## CaAg2Se4 (space group I41/a)
DFT (r2SCAN) results
atomic volume: 24.6 Å3/atom

## BaPtGa3 (space group I4mm)
HSE12s results
atomic volume: 22.0 Å3/atom

## TiGaSi (space group Cmcm), 3 GPa
DFT (r2SCAN) results
atomic volume: 14.6 Å3/atom

## ordered In0.25Ga0.25Al0.5N (space group I-42m)
DFT (PBEsol) results
atomic volume: 11.8 Å3/atom

## VS2 (space group P42/mnm)
DFT (PBEsol) results
atomic volume: 16.7 Å3/atom

## Rb3LuBrCl5 (space group P1)
hybrid DFT (HSE06) results
atomic volume: 36.3 Å3/atom

## ordered Ta0.5Nb0.5CoSi (space group P-4m2)
DFT (PBEsol) results
atomic volume: 14.4 Å3/atom

## tetragonal SiS2 (space group I-42d), -1.6% biaxial strain in the (001) plane
DFT (PBEsol) results
atomic volume: 21.3 Å3/atom
measured: unstrained SiS2 (I-42d): volume = 21.34 Å³/atom (diffraction)

## PbCdSnS3 (space group P3m1)
DFT (r2SCAN) results
atomic volume: 23.8 Å3/atom

## Pd3Pt2AuIn6 (space group Immm)
DFT (r2SCAN) results
atomic volume: 17.9 Å3/atom

## Au2CdHfSe2Te2 (space group Fmm2)
DFT (r2SCAN) results
atomic volume: 29.8 Å3/atom

## ordered Sc0.5In0.25Al0.25N (space group Cmmm)
PET-OMat-S (machine-learned potential) results
atomic volume: 11.2 Å3/atom

## HgTe (space group P3221)
DFT (PBEsol) results
atomic volume: 29.8 Å3/atom
measured: HgTe (F-43m): volume = 33.70 Å³/atom (diffraction)

## ZrTa3Al2 (space group Fmm2)
HISS results
atomic volume: 17.7 Å3/atom

## ZrTaV2Ge2 (space group P4mm)
DFT (PBEsol) results
atomic volume: 15.6 Å3/atom

## W4Si3Ge5 (space group Imm2)
r2SCAN+SOC results
atomic volume: 14.4 Å3/atom

## TaMo7 (space group Cmmm)
EAM (force field) results
atomic volume: 15.9 Å3/atom

## Na2PdC2 (space group P-3m1), -1.2% uniaxial strain along [0001]
DFT-LDA results
atomic volume: 16.9 Å3/atom

## Mn2Fe2N (space group P4/mmm)
hybrid DFT (HSE06) results
atomic volume: 12.3 Å3/atom

## Mn2RhGe (space group P4/mmm)
hybrid DFT (HSE06) results
atomic volume: 14.8 Å3/atom

## Pt3Mg2Cu (space group P-3m1)
DFT (PBEsol) results
atomic volume: 14.9 Å3/atom

## Pd2Ni (space group I4/mmm), +1% axial strain in the [001] direction
hybrid DFT (HSE06) results
atomic volume: 14.0 Å3/atom

## Ba2LaNbO6 (space group C2/m)
SevenNet-0 (machine-learned potential) results
atomic volume: 16.7 Å3/atom
measured: volume = 15.61 Å³/atom (300 K, diffraction)

## Pt2Te (space group P63/mmc)
SOGGA results
atomic volume: 18.9 Å3/atom

## LaGaOS2 (space group Pbcm)
BEEF-vdW results
atomic volume: 19.0 Å3/atom

## Y2ZrInN (space group P4/mmm)
rev-vdW-DF2 results
atomic volume: 20.6 Å3/atom

## ZnSe (space group Cmc21)
Stillinger-Weber (force field) results
atomic volume: 22.8 Å3/atom
measured: ZnSe (F-43m): volume = 22.76 Å³/atom (diffraction)

## IrRh5Ni3 (space group P31m)
hybrid DFT (HSE06) results
atomic volume: 13.2 Å3/atom

## hexagonal close-packed Ar, 4 GPa
rVV10 results
atomic volume: 25.4 Å3/atom

## TaW3 (space group Immm)
DFT (r2SCAN) results
atomic volume: 16.3 Å3/atom

## YSc6GaN8 (space group Cmmm)
PET-MAD-S 1.6 (machine-learned potential) results
atomic volume: 11.5 Å3/atom

## ZrPd2Mg (space group P63/mmc)
DFT (PBEsol) results
atomic volume: 17.5 Å3/atom